cubic BaF2 (space group No. 225) was studied in r2SCAN0, where its computed direct band gap equals 10.01 eV, its crystal density equals 4.95 g/cm3 and its formation energy ΔEcp relative to the most competing phases equals -946 meV per atom. In the lab, it shows a smallest direct gap of 11.0 eV (far-UV reflectance) and a density of 4.89 g/cm³ (fluorite, single crystal). Within HSE06 hybrid DFT, CsAuCl2 (space group Pa-3) is found to have a computed direct band gap of 5.11 eV.